Simulation summary

We ran DFT-r2SCAN on ScPtHg in F-43m, No. 216 and found that its incompressibility is 106 GPa.
We ran DFT (LDA) on Mg6Zr4As5Se5 in P-3m1, No. 164 and found that its total magnetic moment per atom is 0.00 μB/atom.
When YNi (Pnma) is measured, the volume is 20.34 Å³/atom (diffraction). We ran DFT-r2SCAN on YNi in Pm-3m and found that its atomic volume is 19.1 Å³/atom.
We ran DFT-r2SCAN on lithium perrhenate (LiReO4) in F-43m, No. 216 and found that its incompressibility is 23 GPa.